Relaxed structures from a DFT study of interstitial Ag in BeO (P63mc)

They can include metastable forms and reference structures, such as a clean host or a free molecule. Learned potentials proposed many of the starting structures, and made any amorphous part.

A periodic cell (AgBe112O112, charge +1), relaxed in r2SCAN with forces of up to 0.16 eV/Å left:
225
Lattice="-1.3454 11.6517 -4.3705 -9.4179 6.991 4.3705 9.4179 -2.3303 8.741" pbc="T T T"
O -1.404 8.579 -2.717
O -2.688 10.803 -2.715
O 0.023 10.881 -2.708
O -4.03 13.193 -2.716
Be -2.688 12.478 -2.167
Be -1.2 10.177 -2.051
O 0.017 3.128 -0.527
O -1.343 5.429 -0.523
O -0.003 7.772 -0.54
O -1.34 10.093 -0.488
O 1.346 10.097 -0.527
O -5.384 12.434 -0.52
O -2.692 12.417 -0.537
O -6.7 14.762 -0.527
O -2.656 7.725 -0.412
O -4.053 10.145 -0.41
Be 0.032 1.597 0.003
Be -1.338 3.881 0.008
Be -0.001 6.206 0.009
Be 1.353 8.547 0.008
Be 0.022 10.875 0.046
Be -6.725 13.211 0.006
Be -4.04 13.21 0.013
Be -1.344 13.201 0.011
Be -8.019 15.542 0.001
Be -2.684 6.166 0.071
Be -4.045 8.536 0.061
Be -1.322 8.529 0.068
Be -5.418 10.904 0.071
Be -2.687 10.898 0.067
O -0.021 6.217 1.648
O 2.647 6.232 1.604
O 4.008 8.567 1.614
O 2.683 10.883 1.65
O -9.425 13.215 1.649
O 0.003 1.542 1.661
O -4.032 3.88 1.657
O -1.344 3.878 1.659
O 1.343 3.883 1.658
O -5.38 6.21 1.669
O -2.697 6.196 1.689
O -6.729 8.548 1.667
O -4.039 8.541 1.682
O -1.342 8.546 1.684
O 1.335 8.549 1.652
O -8.074 10.88 1.652
O -5.396 10.885 1.689
O -2.682 10.881 1.682
O 0.004 10.875 1.67
O -6.729 13.21 1.654
O -4.035 13.204 1.656
O -1.345 13.203 1.655
O -8.078 15.54 1.655
O -5.378 15.534 1.655
Be 3.941 5.382 2.12
Be 1.364 0.794 2.201
Be -2.689 3.113 2.193
Be 0.001 3.113 2.196
Be 2.684 3.088 2.188
Be -4.042 5.428 2.21
Be -1.35 5.431 2.208
Be 1.319 5.441 2.188
Be -5.387 7.765 2.205
Be -2.692 7.761 2.213
Be 0.002 7.764 2.204
Be 2.685 7.769 2.168
Be -6.738 10.099 2.203
Be -4.039 10.099 2.204
Be -1.338 10.099 2.213
Be 1.349 10.097 2.197
Be 4.022 10.115 2.184
Be -8.067 12.425 2.186
Be -5.382 12.439 2.206
Be -2.69 12.437 2.204
Be 0.002 12.43 2.196
Be -9.371 14.733 2.201
Be -6.717 14.759 2.186
Be -4.033 14.759 2.19
Be -8.037 17.089 2.2
O 3.616 5.194 3.663
O 5.383 8.166 3.701
O 1.332 0.745 3.846
O 4.037 0.766 3.839
O 2.632 3.007 3.838
O -2.69 3.101 3.84
O -0.02 3.09 3.84
O 5.38 3.11 3.829
O -6.728 5.441 3.843
O -1.376 5.431 3.849
O 1.231 5.432 3.837
O -8.071 7.765 3.842
O -5.384 7.767 3.847
O -2.693 7.765 3.849
O -0.007 7.768 3.845
O 2.694 7.764 3.828
O -6.735 10.094 3.839
O -4.035 10.09 3.832
O -1.341 10.095 3.843
O 1.342 10.099 3.844
O 3.995 10.177 3.842
O -8.079 12.433 3.828
O -5.384 12.434 3.844
O -2.691 12.432 3.845
O 0.004 12.427 3.837
O -6.734 14.768 3.821
O -4.035 14.76 3.838
O -4.046 5.436 3.85
Be 6.744 8.695 4.203
Be 3.955 3.814 4.34
Be 2.589 6.176 4.341
Ag 5.29 6.158 4.28
Be 4.013 8.627 4.347
Be 4.045 -0.778 4.375
Be 2.678 1.513 4.382
Be 5.382 1.549 4.365
Be -4.024 3.885 4.379
Be -1.352 3.881 4.378
Be 1.322 3.868 4.362
Be -8.055 6.224 4.367
Be -5.379 6.219 4.378
Be -2.703 6.212 4.381
Be -0.046 6.214 4.382
Be -6.722 8.545 4.375
Be -4.035 8.542 4.378
Be -1.347 8.542 4.379
Be 1.342 8.542 4.369
Be -8.065 10.886 4.378
Be -5.381 10.862 4.355
Be -2.691 10.864 4.36
Be -0.002 10.871 4.372
Be 2.668 10.908 4.375
Be -6.74 13.217 4.353
Be -4.039 13.208 4.383
Be -1.335 13.211 4.35
Be -5.389 15.543 4.354
Be 6.691 6.968 5.646
O 6.724 -0.772 6.02
O 2.69 1.549 6.031
O 5.379 1.554 6.021
O -1.346 3.883 6.026
O 1.348 3.883 6.017
O 4.042 3.9 6.023
O 6.733 3.865 6.043
O -5.377 6.209 6.026
O -2.692 6.212 6.026
O -0.003 6.212 6.03
O 2.709 6.209 6.024
O -6.728 8.53 6.02
O -4.036 8.532 6.025
O -1.342 8.53 6.022
O 1.347 8.54 6.023
O 4.026 8.557 6.044
O -5.386 10.83 5.975
O -2.686 10.839 5.987
O 0.005 10.868 6.023
O 2.686 10.884 6.032
O -4.039 13.204 6.04
O -1.309 13.216 5.987
O 1.363 13.212 6.015
O -2.663 15.561 5.987
O 5.489 6.274 6.415
Be -4.037 10.089 6.539
Be -2.633 12.384 6.497
Be 0.039 12.418 6.522
Be -4.045 14.83 6.494
Be -1.338 14.762 6.5
Be 4.032 0.778 6.56
Be 6.724 0.779 6.559
Be 0.002 3.109 6.55
Be 2.684 3.104 6.556
Be 5.367 3.087 6.561
Be 8.088 3.075 6.568
Be -4.028 5.438 6.558
Be -1.348 5.438 6.558
Be 1.339 5.431 6.554
Be 3.997 5.413 6.631
Be -5.376 7.764 6.561
Be -2.69 7.762 6.56
Be -0.001 7.759 6.558
Be 2.668 7.763 6.561
Be -1.339 10.074 6.554
Be 1.348 10.092 6.56
Be 4.019 10.126 6.57
Be 2.698 12.434 6.562
Be 6.742 5.256 6.776
Be 5.235 7.866 6.778
O -2.35 12.231 8.076
O 8.117 -1.447 8.19
O 4.027 0.798 8.21
O 6.724 0.798 8.212
O 0.009 3.112 8.194
O 2.692 3.112 8.207
O 5.382 3.113 8.22
O -4.035 5.44 8.201
O -1.343 5.441 8.203
O 1.352 5.434 8.205
O 0.016 7.748 8.207
O -2.689 7.76 8.211
O 2.698 7.763 8.219
O -1.298 10.02 8.211
O 1.363 10.084 8.211
O 0.116 12.414 8.189
O -1.354 14.752 8.2
O 4.023 5.428 8.258
Be -1.207 13.142 8.572
Be 6.715 -0.741 8.732
Be 2.691 1.563 8.736
Be 5.375 1.558 8.747
Be -1.337 3.891 8.717
Be 1.351 3.886 8.735
Be -2.692 6.212 8.736
Be 0.009 6.208 8.733
Be -1.327 8.505 8.744
Be 1.346 8.535 8.744
Be -2.63 10.811 8.718
Be 0.023 10.845 8.729
Be 4.031 3.872 8.768
Be 2.68 6.213 8.768
O 1.354 3.888 10.392
O 0.016 6.225 10.383
O -1.341 8.532 10.401
Be 2.695 3.108 10.928
Be 1.348 5.44 10.928
Be -1.333 5.476 10.89
Be 0.009 7.77 10.931

A periodic cell (AgBe52O52, charge +2, net moment 1 μB), relaxed in r2SCAN with forces of up to 0.23 eV/Å left:
105
Lattice="6.7271 6.991 0 -2.6908 9.3213 0 4.0363 2.3303 8.741" pbc="T T T"
Be 0.08 4.689 1.105
O 4.047 3.881 1.638
O 0.024 6.163 1.627
O 5.399 6.205 1.649
O -1.323 8.549 1.633
O 1.369 8.534 1.637
O 6.732 8.535 1.645
O 4.07 8.56 1.636
O 0.017 10.892 1.619
O 2.716 10.884 1.634
O 5.472 10.934 1.603
O 2.733 6.216 1.664
O 4.051 13.227 1.653
O 1.271 3.948 1.853
Be 2.741 3.096 2.22
Be 4.077 5.431 2.195
Be 5.382 7.741 2.194
Be 0.026 7.818 2.176
Be 2.727 7.785 2.178
Be -1.318 10.095 2.177
Be 1.37 10.098 2.178
Be 4.009 10.078 2.184
Be 2.696 12.43 2.185
Be 4.048 14.783 2.19
Be 1.496 5.528 2.344
Be 6.727 9.964 2.336
Be 5.288 12.508 2.286
O 2.707 3.101 3.833
O 4.057 5.435 3.845
O 0.03 7.761 3.794
O 2.719 7.779 3.815
O 5.401 7.753 3.841
O 8.094 7.769 3.808
O 1.363 10.098 3.81
O 4.062 10.106 3.804
O 2.706 12.426 3.814
O 5.4 12.43 3.843
O 4.058 14.76 3.835
O 1.37 5.461 3.892
O 6.722 10.068 3.889
Be 5.424 15.544 4.333
Be 1.366 3.872 4.391
Be 4.051 3.869 4.354
Be 2.721 6.244 4.373
Be 5.404 6.203 4.369
Be 4.058 8.549 4.353
Be 6.751 8.507 4.397
Be 1.374 8.552 4.351
Be 0.02 10.864 4.365
Be 2.699 10.877 4.351
Be 5.388 10.867 4.39
Be 4.036 13.201 4.363
Be 6.739 13.228 4.39
O 4.038 3.857 5.987
O 2.671 6.236 5.988
O 6.758 8.523 6.02
O 9.438 8.532 6.005
O 1.39 8.552 5.998
O 4.054 8.56 6.001
O 2.703 10.883 5.994
O 5.405 10.861 6.008
O 8.086 10.867 6.016
O 4.058 13.17 5.982
O 6.726 13.215 6.01
O 5.464 15.548 5.954
O 5.406 6.183 6.072
Be 3.939 5.385 6.447
Be 4.21 14.702 6.433
Be 2.69 3.074 6.537
Be 2.717 7.778 6.501
Be 5.403 7.802 6.527
Be 8.107 7.753 6.541
Be 1.367 10.101 6.534
Be 4.046 10.133 6.509
Be 2.7 12.428 6.52
Be 5.409 12.4 6.538
Be 8.043 12.415 6.519
Be 6.793 14.767 6.541
Be 6.749 10.08 6.551
O 3.624 5.263 8.097
O 4.558 14.547 8.055
O 8.089 7.727 8.201
O 2.769 7.758 8.213
O 5.365 7.956 8.173
O 9.376 10.013 8.193
O 6.751 10.072 8.201
O 4.028 10.182 8.17
O 5.439 12.345 8.188
O 7.976 12.395 8.175
O 2.691 12.493 8.193
O 6.889 14.759 8.202
O 8.11 17.098 8.2
Ag 5.464 5.791 8.45
Be 4.05 8.704 8.573
Be 9.221 13.176 8.618
Be 3.927 3.784 8.737
Be 6.76 8.544 8.737
Be 9.422 8.504 8.731
Be 5.432 10.848 8.726
Be 8.06 10.844 8.717
Be 2.691 10.916 8.724
Be 4.166 13.094 8.726
Be 6.718 13.201 8.719
Be 5.566 15.531 8.735
Be 8.142 15.564 8.738

A periodic cell (AgBe52O52, charge -3), relaxed in r2SCAN with forces of up to 0.25 eV/Å left:
105
Lattice="6.7271 6.991 0 -2.6908 9.3213 0 4.0363 2.3303 8.741" pbc="T T T"
Be -0.064 1.567 0.039
Be -0.026 6.216 0.046
Be 2.648 6.235 0.046
Be 5.324 6.241 0.026
Be 4.003 8.537 0.019
Be -0.079 10.859 0.025
Be 4.006 13.172 0.04
Be 1.26 3.875 0.076
Be 2.651 10.845 0.073
Be 5.333 10.863 0.051
O -1.512 8.462 1.528
O 1.446 8.477 1.496
O -0.048 6.191 1.644
O 5.293 6.237 1.636
O 6.532 8.633 1.57
O 0.015 10.926 1.57
O 3.978 13.16 1.644
O 1.282 3.886 1.698
O 3.994 3.877 1.652
O 2.632 6.197 1.686
O 3.99 8.537 1.658
O 2.65 10.828 1.683
O 5.313 10.898 1.675
Be 2.652 3.079 2.197
Be 1.278 5.439 2.228
Be 3.982 5.403 2.176
Be 2.686 7.741 2.191
Be 5.375 7.787 2.16
Be 0.018 7.95 2.167
Be 1.108 9.916 2.204
Be 3.979 10.094 2.2
Be 6.68 10.06 2.227
Be 2.615 12.372 2.176
Be 5.336 12.456 2.188
Be 3.917 14.721 2.151
Be -0.995 9.842 2.382
O 7.923 8.445 3.561
O 0.581 7.523 3.712
Be 0.145 9.031 3.705
O 3.57 14.525 3.688
O 5.381 7.77 3.837
O 5.325 12.499 3.849
O 2.73 3.139 3.884
O 1.337 5.345 3.872
O 3.92 5.415 3.851
O 2.882 7.721 3.881
O 1.435 9.96 3.944
O 4.024 10.098 3.872
O 6.578 10.25 3.886
O 2.618 12.313 3.861
Be 5.251 6.189 4.345
Be 6.656 8.659 4.327
Be 1.314 3.849 4.358
Be 4.019 3.87 4.376
Be 2.652 6.159 4.377
Be 4.109 8.549 4.392
Be 2.666 10.827 4.402
Be 5.307 10.962 4.391
Be 3.925 13.178 4.36
Be 6.745 13.216 4.371
Be -0.21 10.9 4.451
Ag 5.097 15.582 4.544
Be 1.637 8.364 4.554
O 4.009 3.896 6.046
O 2.651 6.207 6.049
O 5.329 6.217 6.041
O 6.688 8.565 6.03
O 5.331 10.902 6.045
O 8.04 10.875 6.03
O 3.974 13.207 6.046
O 6.702 13.205 6.037
O 1.398 8.497 6.123
O 4.039 8.547 6.057
O 9.388 8.59 6.091
O 2.66 10.863 6.058
Be 2.658 3.128 6.584
Be 3.996 5.437 6.583
Be 2.714 7.741 6.641
Be 5.377 7.767 6.584
Be 8.044 7.773 6.615
Be 1.296 10.085 6.567
Be 4.005 10.102 6.582
Be 6.699 10.105 6.55
Be 2.642 12.42 6.581
Be 8.03 12.421 6.579
Be 5.339 12.458 6.563
Be 6.698 14.75 6.623
Be 3.942 14.733 6.695
O 5.313 15.507 6.762
O 3.969 5.46 8.209
O 2.688 7.753 8.244
O 5.355 7.767 8.232
O 3.995 10.091 8.198
O 6.702 10.101 8.171
O 9.373 10.112 8.199
O 2.62 12.406 8.2
O 5.337 12.44 8.184
O 8.038 12.406 8.224
O 7.988 17.054 8.189
O 6.539 5.383 8.308
O 8.017 7.877 8.301
O 6.783 14.677 8.305
Be 5.328 15.525 8.551
Be 2.596 10.856 8.72
Be 5.372 10.875 8.683

A periodic cell (AgBe52O52, charge +1), relaxed in r2SCAN with forces of up to 0.33 eV/Å left:
105
Lattice="6.7271 6.991 0 -2.6908 9.3213 0 4.0363 2.3303 8.741" pbc="T T T"
Be -0.006 6.221 0.036
Be 2.692 6.234 0.027
Be 1.347 8.534 0.002
Be 0.032 10.851 0.013
Be 2.692 10.855 0.003
Be 5.367 10.865 0.038
Be 1.379 13.175 0.024
O 2.678 6.238 1.631
O -1.314 8.545 1.605
O 6.767 8.529 1.635
O 4.011 8.565 1.622
O 4.04 13.147 1.617
O 1.366 13.16 1.627
O 1.358 3.88 1.672
O -0.026 6.215 1.677
O 5.418 6.218 1.715
O 1.353 8.533 1.656
O 0.031 10.848 1.659
O 2.692 10.86 1.66
O 5.379 10.86 1.681
Be 5.336 7.861 2.042
Be 4.109 14.647 2.03
Be 3.948 5.37 2.145
Be -1.275 10.106 2.051
Be 2.692 3.087 2.185
Be 1.331 5.436 2.188
Be 0.032 7.752 2.189
Be 2.692 7.756 2.182
Be 1.369 10.074 2.194
Be 4.027 10.108 2.199
Be 6.742 10.114 2.185
Be 2.681 12.405 2.182
Be 5.383 12.402 2.202
Be 6.638 6.921 3.459
O 3.57 5.14 3.637
O 5.499 7.989 3.695
O 4.303 14.722 3.684
O 2.61 2.966 3.845
O 1.239 5.429 3.844
O 2.738 7.736 3.836
O 7.983 7.679 3.822
O 1.343 10.069 3.85
O 6.732 10.157 3.85
O 2.666 12.434 3.838
O 0.091 7.749 3.852
O 4.019 10.101 3.85
O 5.35 12.421 3.85
Be 3.925 3.778 4.357
Be 1.34 3.894 4.378
Be 2.58 6.156 4.355
Be 1.412 8.521 4.388
Be 4.044 8.559 4.373
Be 0.006 10.816 4.393
Be 2.684 10.872 4.382
Be 5.361 10.894 4.38
Be 4.029 13.18 4.373
Be 6.7 13.177 4.387
Be 6.726 8.734 4.468
Be 5.56 15.416 4.467
Ag 5.075 6.015 4.628
O 4.009 3.861 6.045
O 2.683 6.188 6.04
O 1.373 8.527 6.032
O 4.068 8.523 6.021
O 9.407 8.504 6.024
O 2.688 10.866 6.027
O 5.377 10.873 6.025
O 8.073 10.866 6.032
O 4.03 13.222 6.022
O 6.719 13.195 6.03
O 6.731 8.553 6.051
O 5.401 15.509 6.05
Be 2.683 12.428 6.549
Be 2.676 3.081 6.568
O 5.421 6.228 6.577
Be 2.716 7.74 6.562
Be 8.075 7.749 6.591
Be 1.352 10.077 6.563
Be 4.041 10.088 6.555
Be 6.727 10.121 6.584
Be 5.38 12.422 6.563
Be 8.066 12.419 6.57
Be 6.763 14.73 6.585
Be 4.002 5.41 6.704
Be 5.392 7.8 6.696
Be 4.074 14.734 6.693
O 2.713 7.75 8.209
O 8.076 7.752 8.231
O 4.038 10.093 8.199
O 6.73 10.104 8.206
O 9.413 10.072 8.225
O 2.702 12.427 8.2
O 5.387 12.407 8.208
O 8.069 12.424 8.214
O 6.751 14.734 8.206
O 8.077 17.073 8.219
O 3.986 5.398 8.309
O 6.793 5.39 8.306
O 5.383 7.827 8.312
Be 4.04 3.862 8.737
Be 5.395 6.21 8.734
Be 9.421 8.526 8.736
Be 2.711 10.871 8.694
Be 8.058 10.881 8.719
Be 8.088 15.495 8.714

A periodic cell (AgBe52O52, charge +3), relaxed in HSE06:
105
Lattice="6.7271 6.991 0 -2.6908 9.3213 0 4.0363 2.3303 8.741" pbc="T T T"
Be 0.015 1.563 0.026
Be 1.355 3.868 0.024
Be -0.042 6.228 0.025
Be 4.066 8.525 0.026
Be 1.315 8.553 0.026
Be 0.002 10.866 0.032
Be 5.378 10.86 0.021
Be -1.307 8.562 0.056
Be 2.71 10.812 0.059
Be 4.047 13.183 0.063
Be 5.516 6.237 0.158
Be 1.391 13.065 0.168
Be 2.542 6.282 0.26
O 1.349 3.902 1.653
O -0.005 6.21 1.658
O 5.414 6.223 1.749
O -1.339 8.543 1.696
O 1.349 8.535 1.665
O 4.026 8.532 1.654
O 6.727 8.549 1.675
O -0.007 10.877 1.685
O 2.688 10.855 1.687
O 5.366 10.879 1.653
O 4.026 13.196 1.683
O 4.043 3.837 1.762
O 2.661 6.221 1.777
Be 2.67 3.119 2.209
Be 0.002 7.756 2.181
Be 2.699 7.785 2.229
Be 5.367 7.777 2.199
Be -1.351 10.101 2.172
Be 1.345 10.097 2.18
Be 4.036 10.092 2.198
Be 6.716 10.126 2.162
Be 5.369 12.423 2.203
Be 4.034 14.733 2.218
Be 1.308 5.425 2.252
Be 4.046 5.421 2.257
Be 2.702 12.398 2.253
O 5.33 7.768 3.813
O 4.018 10.101 3.85
O 6.708 10.145 3.791
O 2.666 3.148 3.85
O 1.316 5.446 3.878
O 4.018 5.439 3.885
O -0.015 7.778 3.856
O 2.68 7.768 3.86
O 8.069 7.766 3.896
O 1.319 10.091 3.858
O 2.678 12.418 3.888
O 5.362 12.449 3.85
O 3.991 14.74 3.855
Be 6.647 8.595 4.218
Be 0.005 10.972 4.23
Be 5.296 15.477 4.227
Be 1.376 8.516 4.26
Be 5.349 10.904 4.346
Be 1.313 3.901 4.369
Be 4.035 3.899 4.399
Be 2.671 6.205 4.396
Be 5.346 6.226 4.369
Be 4.005 8.564 4.364
Be 2.693 10.882 4.394
Be 4.014 13.192 4.399
Be 6.703 13.189 4.397
Be 6.629 16.364 5.646
O 6.363 8.752 5.78
O 2.656 6.225 6.049
O 5.369 6.25 6.035
O 1.214 8.603 6.039
O 3.905 8.57 6.03
O 8.051 10.846 6.033
O 5.31 10.949 6.021
O 5.423 15.472 6.003
O 6.813 17.853 5.999
O 4.024 3.9 6.053
O 2.701 10.907 6.054
O 4.015 13.236 6.054
O 6.714 13.167 6.056
Be 5.184 7.784 6.49
Be 6.623 10.249 6.485
Be 2.707 3.157 6.584
Be 4.014 5.447 6.58
Be 2.651 7.746 6.591
Be 4.016 10.127 6.576
Be 5.336 12.449 6.59
Be 8.07 12.403 6.584
Be 2.688 12.46 6.591
Be 3.981 14.737 6.588
Be 1.485 10.188 6.699
Be 6.713 14.583 6.7
Ag 7.564 8.051 7.009
O 4.046 5.443 8.223
O 6.758 5.447 8.232
O 2.683 7.763 8.214
O 5.44 7.779 8.19
O 6.755 10.013 8.19
O 4.048 10.093 8.228
O 9.432 10.058 8.226
O 2.7 12.434 8.241
O 5.384 12.409 8.239
O 8.078 12.387 8.223
O 6.747 14.698 8.271
O 8.125 17.089 8.271
O 8.251 7.655 8.665

A periodic cell (AgBe52O52, charge +2, net moment 1 μB), relaxed in HSE06 with forces of up to 0.24 eV/Å left:
105
Lattice="6.7271 6.991 0 -2.6908 9.3213 0 4.0363 2.3303 8.741" pbc="T T T"
Be 0.039 1.578 0.009
Be 1.344 3.86 0.016
Be 0.011 6.2 0.005
Be 1.386 8.583 0.026
Be 0.01 10.871 0.011
Be 2.685 10.928 0.016
Be 5.42 10.866 0.017
Be 1.325 13.182 0.007
Be 2.544 6.128 0.111
Be 4.049 8.741 0.108
Ag 5.819 5.985 0.344
O -0.001 6.223 1.649
O -1.361 8.539 1.65
O 4.038 13.255 1.641
O 1.346 3.886 1.664
O 4.032 3.933 1.653
O 2.667 6.218 1.687
O 6.705 8.532 1.659
O 1.369 8.559 1.652
O 4.038 8.589 1.685
O -0.003 10.879 1.658
O 2.688 10.916 1.657
O 5.386 10.889 1.661
O 5.285 6.286 2.142
Be 2.689 3.112 2.191
Be 1.316 5.436 2.218
Be 0.02 7.764 2.187
Be 2.696 7.784 2.223
Be -1.346 10.104 2.194
Be 1.351 10.12 2.194
Be 6.728 10.11 2.191
Be 4.031 10.151 2.213
Be 5.395 12.441 2.193
Be 2.688 12.464 2.188
Be 3.953 5.437 2.337
Be 5.356 7.862 2.341
Be 4.098 14.735 2.386
O 1.337 5.449 3.848
O 0.008 7.77 3.818
O 2.708 7.773 3.844
O 1.348 10.111 3.843
O 4.04 10.122 3.835
O 6.734 10.114 3.837
O 5.383 12.444 3.833
O 2.703 12.459 3.823
O 2.7 3.11 3.85
O 3.99 5.426 3.941
O 5.385 7.839 3.948
O 8.076 7.77 3.854
O 4.068 14.751 3.943
Be 1.348 3.904 4.338
Be 1.355 8.535 4.342
Be 0.005 10.882 4.346
Be 2.71 10.906 4.34
Be 5.378 10.9 4.346
Be 4.059 3.888 4.378
Be 2.672 6.226 4.415
Be 5.371 6.236 4.41
Be 4.025 8.581 4.411
Be 6.738 8.576 4.376
Be 4.048 13.194 4.414
Be 6.725 13.214 4.374
Be 5.414 15.526 4.383
O 4.089 3.899 6.016
O 2.695 6.21 6.048
O 1.354 8.509 5.962
O 4.036 8.565 6.047
O 6.747 8.58 6.029
O 2.736 10.905 5.96
O 5.383 10.904 6.004
O 8.076 10.885 6.004
O 6.735 13.21 6.027
O 5.399 15.507 6.016
O 5.396 6.234 6.054
O 9.412 8.561 6.077
O 4.051 13.204 6.051
Be 2.766 3.196 6.408
Be 8.049 7.681 6.418
Be 1.447 10.054 6.429
Be 6.683 10.156 6.417
Be 4.058 10.111 6.541
Be 2.722 12.423 6.548
Be 6.753 14.755 6.539
Be 4.057 5.455 6.564
Be 2.707 7.758 6.551
Be 5.371 7.775 6.565
Be 5.395 12.451 6.563
Be 8.075 12.46 6.563
Be 4.035 14.747 6.565
Be 8.154 9.289 7.801
O 1.772 9.875 7.959
O 7.912 7.785 8.119
O 9.336 10.251 8.112
O 4.057 5.416 8.22
O 6.735 5.425 8.22
O 2.756 7.696 8.207
O 5.354 7.743 8.222
O 4.183 10.096 8.206
O 6.844 10.065 8.199
O 2.696 12.398 8.21
O 5.411 12.437 8.218
O 8.06 12.496 8.223
O 6.742 14.81 8.202
Be 2.867 10.847 8.692
Be 8.181 15.431 8.689

A periodic cell (AgBe52O52, charge +1), relaxed in HSE06 with forces of up to 0.22 eV/Å left:
105
Lattice="6.7271 6.991 0 -2.6908 9.3213 0 4.0363 2.3303 8.741" pbc="T T T"
Be 0.025 1.563 0.002
Be 1.341 3.858 0.01
Be -0.004 6.205 0.007
Be 1.389 8.586 0.03
Be 0.004 10.87 0.011
Be 2.681 10.943 0.018
Be 5.419 10.864 0.018
Be 1.326 13.202 0.001
Be 2.529 6.122 0.092
Be 4.049 8.753 0.091
Ag 5.71 6.046 0.255
O 1.353 3.885 1.661
O 4.037 3.923 1.654
O 0.011 6.219 1.654
O 2.685 6.215 1.675
O -1.315 8.536 1.672
O 6.717 8.53 1.657
O 1.388 8.558 1.656
O 4.052 8.575 1.676
O 0.005 10.878 1.659
O 2.693 10.908 1.661
O 5.393 10.875 1.664
O 4.064 13.217 1.665
Be 2.699 3.111 2.188
Be 1.33 5.437 2.213
O 5.359 6.242 2.196
Be 0.027 7.766 2.193
Be 2.71 7.778 2.218
Be -1.338 10.089 2.19
Be 1.357 10.118 2.198
Be 4.04 10.137 2.213
Be 6.732 10.099 2.185
Be 5.397 12.435 2.197
Be 2.707 12.464 2.187
Be 4.006 5.439 2.326
Be 5.38 7.813 2.327
Be 4.079 14.745 2.336
O 2.699 3.106 3.849
O 1.341 5.451 3.843
O 0.024 7.768 3.828
O 2.712 7.773 3.846
O 1.347 10.112 3.848
O 4.037 10.121 3.838
O 6.734 10.116 3.829
O 5.393 12.434 3.842
O 2.703 12.455 3.829
O 3.979 5.418 3.942
O 8.077 7.769 3.857
O 5.382 7.851 3.945
O 4.097 14.732 3.941
Be 1.346 3.906 4.331
Be 5.378 10.896 4.349
Be 4.057 3.886 4.378
Be 2.677 6.223 4.414
Be 5.385 6.228 4.354
Be 1.36 8.539 4.355
Be 4.028 8.581 4.413
Be 6.733 8.579 4.369
Be 0.002 10.88 4.361
Be 2.704 10.905 4.352
Be 4.055 13.195 4.409
Be 6.73 13.215 4.375
Be 5.417 15.518 4.378
O 4.087 3.901 6.011
O 2.692 6.215 6.05
O 5.396 6.234 6.037
O 1.351 8.517 5.975
O 6.724 8.588 6.007
O 2.729 10.905 5.972
O 5.377 10.905 6.007
O 8.058 10.903 5.979
O 6.73 13.217 6.028
O 5.397 15.508 6.012
O 4.026 8.567 6.052
O 9.395 8.572 6.087
O 4.049 13.201 6.052
Be 2.747 3.219 6.411
Be 8.019 7.686 6.419
Be 6.682 10.156 6.419
Be 1.456 10.05 6.5
Be 4.06 5.458 6.558
Be 2.698 7.764 6.574
Be 5.361 7.774 6.555
Be 4.05 10.113 6.564
Be 2.718 12.421 6.558
Be 5.392 12.453 6.566
Be 8.068 12.468 6.562
Be 4.032 14.75 6.558
Be 6.749 14.766 6.551
Be 8.168 9.28 7.819
O 1.823 9.85 8.001
O 7.823 7.761 8.068
O 9.311 10.34 8.059
O 4.06 5.415 8.218
O 6.73 5.421 8.218
O 2.75 7.681 8.22
O 5.328 7.742 8.218
O 4.197 10.104 8.218
O 6.845 10.067 8.187
O 2.697 12.4 8.211
O 5.41 12.44 8.22
O 8.046 12.515 8.222
O 6.735 14.816 8.206
Be 2.833 10.832 8.728
Be 8.179 15.473 8.725

A periodic cell (AgBe52O52, net moment 1 μB), relaxed in HSE06 with forces of up to 0.20 eV/Å left:
105
Lattice="6.7271 6.991 0 -2.6908 9.3213 0 4.0363 2.3303 8.741" pbc="T T T"
Be 1.326 3.877 0.013
Be 2.67 6.243 0.028
Be 5.386 6.216 0.018
Be 0.004 10.817 0.041
Be 5.353 10.865 0.007
Be 1.359 13.171 0.025
Be -0.057 6.238 0.052
O 4.029 3.842 1.62
O 2.649 6.237 1.624
O 5.369 6.207 1.633
O -1.331 8.548 1.577
O 1.33 8.535 1.63
O 6.75 8.548 1.592
O 3.98 8.561 1.566
O 2.667 10.861 1.626
O 5.362 10.856 1.645
O 4.01 13.142 1.57
O 1.338 3.884 1.655
O -0.05 6.216 1.671
O -0.001 10.841 1.652
Be 3.948 5.389 2.127
Be 5.352 7.838 2.091
Be -1.351 10.08 2.128
Be 4.081 14.694 2.087
Be 2.675 3.079 2.183
Be 1.311 5.44 2.189
Be -0.007 7.765 2.175
Be 2.678 7.772 2.163
Be 1.339 10.08 2.181
Be 4.008 10.093 2.175
Be 6.719 10.096 2.167
Be 2.674 12.411 2.162
Be 5.347 12.404 2.192
O 5.325 8.211 3.601
O 4.399 14.482 3.596
O 3.617 5.201 3.658
O 2.639 3.015 3.832
O 1.25 5.441 3.833
O 8.083 7.747 3.773
O 0.063 7.771 3.83
O 2.689 7.768 3.814
O 1.336 10.087 3.831
O 6.761 10.127 3.824
O 3.961 10.163 3.829
O 5.384 12.332 3.837
O 2.658 12.434 3.813
Be 6.707 8.57 4.196
Be 5.404 15.485 4.206
Be 3.959 3.832 4.333
Be 1.339 3.886 4.348
Be 2.604 6.191 4.332
Ag 5.298 6.16 4.252
Be 4.007 8.608 4.322
Be -0.018 10.834 4.343
Be 5.371 10.833 4.346
Be 4.062 13.145 4.322
Be 6.68 13.189 4.347
Be 1.363 8.54 4.353
Be 2.654 10.899 4.353
Be 6.639 6.939 5.66
O 4.028 3.901 6.014
O 2.688 6.209 6.01
O 1.326 8.539 6.014
O 9.422 8.542 6.022
O 4.008 8.555 6.027
O 5.376 10.838 6.011
O 2.67 10.878 6.013
O 8.063 10.864 6.013
O 4.033 13.175 6.026
O 6.698 13.203 6.01
O 6.723 8.473 6.067
O 5.318 15.56 6.066
Be 2.692 3.121 6.546
O 5.465 6.266 6.515
Be 2.667 7.757 6.543
Be 1.35 10.091 6.549
Be 4.01 10.108 6.547
Be 6.721 10.109 6.546
Be 2.669 12.419 6.538
Be 5.38 12.39 6.545
Be 8.061 12.428 6.536
Be 6.733 14.734 6.546
Be 4.016 5.438 6.606
Be 8.182 7.828 6.671
Be 5.228 7.856 6.764
Be 4.033 14.581 6.759
O 3.992 5.422 8.243
O 2.682 7.756 8.189
O 8.065 7.761 8.242
O 4.019 10.097 8.189
O 6.713 10.092 8.172
O 9.405 10.088 8.187
O 2.684 12.427 8.179
O 5.375 12.4 8.192
O 8.054 12.43 8.175
O 6.713 14.739 8.171
O 8.059 17.078 8.188
O 6.76 5.368 8.32
O 5.338 7.832 8.326
Be 4.029 3.876 8.723
Be 2.682 10.876 8.704
Be 5.368 10.86 8.731
Be 8.05 10.881 8.7
Be 6.712 13.186 8.728
Be 8.058 15.507 8.704
